DFT results

With MACE-MPA-0 (machine-learned potential), we obtain for PdAl2 (P-62m, hexagonal) a G_VRH of 42.45 GPa, a Young's modulus (Voigt–Reuss–Hill average) of 114.2 GPa, an elastic stiffness coefficient c11 of 225.3 GPa, an elastic stiffness coefficient c12 of 121.7 GPa, an elastic stiffness coefficient c13 of 94.61 GPa and an elastic stiffness coefficient c33 of 120.0 GPa.
With PET-OMat-S (machine-learned potential), we obtain for Ag2Mg2In2TeSe5 (P1, triclinic) a G_VRH of 13.08 GPa, a Young's modulus (Voigt–Reuss–Hill average) of 35.50 GPa, a Poisson's ratio from the Hill-averaged bulk and shear moduli of 0.357, a longitudinal sound speed in the polycrystalline material of 3.508 km s⁻¹, a polycrystalline transverse sound velocity of 1.653 km s⁻¹ and a Debye temperature from elastic constants of 179.5 K.
With PET-OMat-S (machine-learned potential), we obtain for Mg2Hg2RhNi (C2, monoclinic) a G_VRH of 38.36 GPa, a Young's modulus (Voigt–Reuss–Hill average) of 98.84 GPa, a highest Gamma-point phonon wavenumber of the calculated cell of 299.4 1/cm, a formation energy referenced to the I422 phases of Mg4RhNi and Hg4RhNi of -78.22 meV atom⁻¹, a Poisson's ratio from the Hill-averaged bulk and shear moduli of 0.288 and a longitudinal sound speed in the polycrystalline material of 3.906 km s⁻¹.
With PET-MAD-S 1.6 (machine-learned potential), we obtain for LaTa2Ir2 (I4/mmm, tetragonal) a G_VRH of 39.86 GPa, a Young's modulus (Voigt–Reuss–Hill average) of 105.3 GPa, an elastic stiffness coefficient c11 of 167.9 GPa, an elastic stiffness coefficient c12 of 81.42 GPa, an elastic stiffness coefficient c13 of 62.79 GPa and an elastic stiffness coefficient c33 of 143.1 GPa.
Calculations on SrEuIr4Ge4 (Cmmm, orthorhombic) with MACE-MPA-0 (machine-learned potential) yield a G_VRH of 54.97 GPa, a Young's modulus (Voigt–Reuss–Hill average) of 137.4 GPa, a highest Gamma-point phonon wavenumber of the calculated cell of 228.0 1/cm, a formation energy referenced to the I4/mmm phases of EuIr2Ge2 and SrIr2Ge2 of 5.441 meV atom⁻¹, a Poisson's ratio from the Hill-averaged bulk and shear moduli of 0.250 and a longitudinal sound speed in the polycrystalline material of 3.842 km s⁻¹.
With GGA-PBEsol, we obtain for SrCaZrPbO6 (R3, rhombohedral) a G_VRH of 61.84 GPa, a Young's modulus (Voigt–Reuss–Hill average) of 160.6 GPa, an elastic stiffness coefficient c11 of 242.6 GPa, an elastic stiffness coefficient c12 of 115.8 GPa, an elastic stiffness coefficient c13 of 85.83 GPa and an elastic stiffness coefficient c33 of 168.2 GPa.
With N12, we obtain for KTlInTaSe4 (I222, orthorhombic) a G_VRH of 7.90 GPa, a Young's modulus (Voigt–Reuss–Hill average) of 20.67 GPa, a highest Gamma-point phonon wavenumber of the calculated cell of 273.9 1/cm, a formation energy referenced to the I-42m phases of KTl2TaSe4 and KIn2TaSe4 of -1.001 meV atom⁻¹, a Poisson's ratio from the Hill-averaged bulk and shear moduli of 0.308 and a longitudinal sound speed in the polycrystalline material of 2.231 km s⁻¹.
With GGA-PBEsol, we obtain for HfTa3C2N2 (P3m1, trigonal) a G_VRH of 171.8 GPa, a Young's modulus (Voigt–Reuss–Hill average) of 433.6 GPa, an elastic stiffness coefficient c11 of 515.8 GPa, an elastic stiffness coefficient c12 of 133.6 GPa, an elastic stiffness coefficient c13 of 211.6 GPa and an elastic stiffness coefficient c33 of 621.8 GPa.
Calculations on Mo2Ru3Ni (P3m1, trigonal) with PET-OMat-S (machine-learned potential) yield a G_VRH of 99.52 GPa, a Young's modulus (Voigt–Reuss–Hill average) of 263.5 GPa, an elastic stiffness coefficient c11 of 369.5 GPa, an elastic stiffness coefficient c12 of 204.4 GPa, an elastic stiffness coefficient c13 of 166.6 GPa and an elastic stiffness coefficient c33 of 431.5 GPa.
With PET-OMat-S (machine-learned potential), we obtain for HfZr3N4 (Pm-3m, cubic) a G_VRH of 131.0 GPa, a Young's modulus (Voigt–Reuss–Hill average) of 333.2 GPa, an elastic stiffness coefficient c11 of 495.0 GPa, an elastic stiffness coefficient c12 of 117.7 GPa, an elastic stiffness coefficient c44 of 102.2 GPa and a Poisson's ratio from the Hill-averaged bulk and shear moduli of 0.272.
Calculations on Rb2CaThSe4 (P2/m, monoclinic) with GGA-PBEsol yield a G_VRH of 19.97 GPa, a Young's modulus (Voigt–Reuss–Hill average) of 50.21 GPa, a Poisson's ratio from the Hill-averaged bulk and shear moduli of 0.257, a longitudinal sound speed in the polycrystalline material of 3.494 km s⁻¹, a polycrystalline transverse sound velocity of 1.997 km s⁻¹ and a Debye temperature from elastic constants of 209.3 K.
With PET-OMat-S+D3(BJ) (machine-learned potential), we obtain for GaPSiSe (P3m1, trigonal) a G_VRH of 29.20 GPa, a Young's modulus (Voigt–Reuss–Hill average) of 69.58 GPa, an elastic stiffness coefficient c11 of 138.8 GPa, an elastic stiffness coefficient c12 of 25.79 GPa, an elastic stiffness coefficient c13 of 10.46 GPa and an elastic stiffness coefficient c33 of 36.96 GPa.
With HSE12s, we obtain for SrHgSi (P63/mmc) a G_VRH of 35.62 GPa, a Young's modulus (Voigt–Reuss–Hill average) of 86.20 GPa, an elastic stiffness coefficient c11 of 126.5 GPa, an elastic stiffness coefficient c12 of 28.59 GPa, an elastic stiffness coefficient c13 of 26.13 GPa and an elastic stiffness coefficient c33 of 59.44 GPa.
Calculations on TaTi2N3 (P31m, trigonal) with PET-OMAD-S (machine-learned potential) yield a G_VRH of 62.20 GPa, a Young's modulus (Voigt–Reuss–Hill average) of 170.2 GPa, an elastic stiffness coefficient c11 of 298.9 GPa, an elastic stiffness coefficient c12 of 165.8 GPa, an elastic stiffness coefficient c13 of 165.7 GPa and an elastic stiffness coefficient c33 of 351.3 GPa.
Calculations on Sn2GeSi9 (P3m1, trigonal) with GFN1-xTB (tight binding) yield a G_VRH of 32.90 GPa, a Young's modulus (Voigt–Reuss–Hill average) of 86.21 GPa, an elastic stiffness coefficient c11 of 122.7 GPa, an elastic stiffness coefficient c12 of 52.95 GPa, an elastic stiffness coefficient c13 of 44.29 GPa and an elastic stiffness coefficient c33 of 154.1 GPa.
With PET-OMAD-S (machine-learned potential), we obtain for Mg4IrCu (I422, tetragonal) a G_VRH of 31.35 GPa, a Young's modulus (Voigt–Reuss–Hill average) of 81.65 GPa, an elastic stiffness coefficient c11 of 93.78 GPa, an elastic stiffness coefficient c12 of 71.30 GPa, an elastic stiffness coefficient c13 of 38.54 GPa and an elastic stiffness coefficient c33 of 135.1 GPa.
With PET-OMat-S (machine-learned potential), we obtain for WNbAl10 (P312, trigonal) a G_VRH of 91.02 GPa, a Young's modulus (Voigt–Reuss–Hill average) of 214.0 GPa, an elastic stiffness coefficient c11 of 212.1 GPa, an elastic stiffness coefficient c12 of 46.02 GPa, an elastic stiffness coefficient c13 of 60.81 GPa and an elastic stiffness coefficient c33 of 233.0 GPa.
Calculations on Ag4Pt2InAl (P-6m2, hexagonal) with PET-OMAD-S (machine-learned potential) yield a G_VRH of 27.30 GPa, a Young's modulus (Voigt–Reuss–Hill average) of 76.25 GPa, an elastic stiffness coefficient c11 of 183.0 GPa, an elastic stiffness coefficient c12 of 131.7 GPa, an elastic stiffness coefficient c13 of 75.06 GPa and an elastic stiffness coefficient c33 of 184.5 GPa.
With GGA-PBEsol, we obtain for Li4HfPtO6 (C2, monoclinic) a G_VRH of 53.96 GPa, a Young's modulus (Voigt–Reuss–Hill average) of 137.0 GPa, a highest Gamma-point phonon wavenumber of the calculated cell of 607.5 1/cm, a formation energy referenced to the C2/m phases of Li2PtO3 and Li2HfO3 of 5.505 meV atom⁻¹, a Poisson's ratio from the Hill-averaged bulk and shear moduli of 0.269 and a longitudinal sound speed in the polycrystalline material of 4.853 km s⁻¹.
With GGA-PBEsol, we obtain for Li2LaBiTe4 (P2/m, monoclinic) a G_VRH of 17.93 GPa, a Young's modulus (Voigt–Reuss–Hill average) of 45.61 GPa, a Poisson's ratio from the Hill-averaged bulk and shear moduli of 0.272, a longitudinal sound speed in the polycrystalline material of 3.048 km s⁻¹ and a polycrystalline transverse sound velocity of 1.706 km s⁻¹.
Calculations on Pb4SSe2Te (P4/mmm, tetragonal) with GGA-PBEsol yield a G_VRH of 28.80 GPa, a Young's modulus (Voigt–Reuss–Hill average) of 72.90 GPa, an elastic stiffness coefficient c11 of 88.28 GPa, an elastic stiffness coefficient c12 of 55.30 GPa, an elastic stiffness coefficient c13 of 10.56 GPa and an elastic stiffness coefficient c33 of 137.2 GPa.
With PET-OMat-S (machine-learned potential), we obtain for Zr6NiInGa (P-6, hexagonal) a G_VRH of 43.40 GPa, a Young's modulus (Voigt–Reuss–Hill average) of 113.5 GPa, a highest Gamma-point phonon wavenumber of the calculated cell of 206.8 1/cm, a formation energy referenced to the P-62m phases of Zr6NiIn2 and Zr6NiGa2 of -2.091 meV atom⁻¹, a Poisson's ratio from the Hill-averaged bulk and shear moduli of 0.308 and a longitudinal sound speed in the polycrystalline material of 4.722 km s⁻¹.
With MACE-MPA-0 (machine-learned potential), we obtain for B3N2P (P3m1) a G_VRH of 135.1 GPa, a Young's modulus (Voigt–Reuss–Hill average) of 345.4 GPa, an elastic stiffness coefficient c11 of 372.8 GPa, an elastic stiffness coefficient c12 of 132.1 GPa, an elastic stiffness coefficient c13 of 203.3 GPa and an elastic stiffness coefficient c33 of 626.3 GPa.
Calculations on Y2Fe2BC (Imma, orthorhombic) with PET-OMat-S (machine-learned potential) yield a G_VRH of 61.29 GPa, a Young's modulus (Voigt–Reuss–Hill average) of 146.1 GPa, a highest Gamma-point phonon wavenumber of the calculated cell of 571.6 1/cm, a formation energy referenced to the P4/nmm phases of YFeB and YFeC of 0.264 meV atom⁻¹, a Poisson's ratio from the Hill-averaged bulk and shear moduli of 0.192 and a longitudinal sound speed in the polycrystalline material of 5.372 km s⁻¹.
Calculations on InAl4N5 (I-4, tetragonal) with PET-OMAD-S (machine-learned potential) yield a G_VRH of 94.65 GPa, a Young's modulus (Voigt–Reuss–Hill average) of 242.0 GPa, an elastic stiffness coefficient c11 of 282.5 GPa, an elastic stiffness coefficient c12 of 114.9 GPa, an elastic stiffness coefficient c13 of 147.0 GPa and an elastic stiffness coefficient c33 of 255.7 GPa.
Calculations on GaB4As4Sb (Imm2, orthorhombic) with GGA-PBEsol yield a G_VRH of 88.18 GPa, a Young's modulus (Voigt–Reuss–Hill average) of 209.9 GPa, a Poisson's ratio from the Hill-averaged bulk and shear moduli of 0.190, a Vickers hardness (empirical model) of 13.32 GPa, a longitudinal sound speed in the polycrystalline material of 6.448 km s⁻¹ and a polycrystalline transverse sound velocity of 3.989 km s⁻¹.
With GGA-PBEsol, we obtain for barium aluminum tantalate (Fm-3m, cubic) a G_VRH of 104.9 GPa, a Young's modulus (Voigt–Reuss–Hill average) of 262.6 GPa, an elastic stiffness coefficient c11 of 276.8 GPa, an elastic stiffness coefficient c12 of 125.9 GPa and an elastic stiffness coefficient c44 of 130.8 GPa.
Calculations on In3GaAlAs5 (R3m, rhombohedral) with PET-OMAD-S (machine-learned potential) yield a G_VRH of 27.84 GPa, a Young's modulus (Voigt–Reuss–Hill average) of 71.79 GPa, an elastic stiffness coefficient c11 of 98.64 GPa, an elastic stiffness coefficient c12 of 37.29 GPa, an elastic stiffness coefficient c13 of 32.71 GPa and an elastic stiffness coefficient c33 of 108.8 GPa.
Calculations on Sc4SbGaN2 (P-6m2) with PET-OMat-S (machine-learned potential) yield a G_VRH of 65.80 GPa, a Young's modulus (Voigt–Reuss–Hill average) of 163.7 GPa, an elastic stiffness coefficient c11 of 194.8 GPa, an elastic stiffness coefficient c12 of 75.27 GPa, an elastic stiffness coefficient c13 of 52.25 GPa and an elastic stiffness coefficient c33 of 210.0 GPa.
Calculations on KMgN3O6 (R3, rhombohedral) with GGA-PBEsol yield a G_VRH of 15.13 GPa, a Young's modulus (Voigt–Reuss–Hill average) of 39.68 GPa, an elastic stiffness coefficient c11 of 52.09 GPa, an elastic stiffness coefficient c12 of 27.71 GPa and an elastic stiffness coefficient c13 of 24.71 GPa.
Calculations on 3C-aluminium nitride with GGA-PBEsol yield a G_VRH of 119.7 GPa, a Young's modulus (Voigt–Reuss–Hill average) of 299.8 GPa, an elastic stiffness coefficient c11 of 288.4 GPa, an elastic stiffness coefficient c12 of 158.9 GPa, an elastic stiffness coefficient c44 of 180.4 GPa and a Poisson's ratio from the Hill-averaged bulk and shear moduli of 0.253. Experiment gives AlN (P63mc) a shear modulus of 130 GPa (polycrystal, ultrasonic) and a Young's modulus of 345 GPa (bulk value). Experiment gives AlN (wurtzite, P63mc) a Poisson's ratio of 0.23 (ceramic).
With MACE-MPA-0 (machine-learned potential), we obtain for Gd2CoIr5Pt4 (Immm, orthorhombic) a G_VRH of 76.79 GPa, a Young's modulus (Voigt–Reuss–Hill average) of 204.4 GPa, a highest Gamma-point phonon wavenumber of the calculated cell of 216.6 1/cm, a formation energy referenced to the P6/mmm phases of GdIr3Pt2 and GdCo3Pt2 of -5.450 meV atom⁻¹, a Poisson's ratio from the Hill-averaged bulk and shear moduli of 0.331 and a longitudinal sound speed in the polycrystalline material of 4.270 km s⁻¹.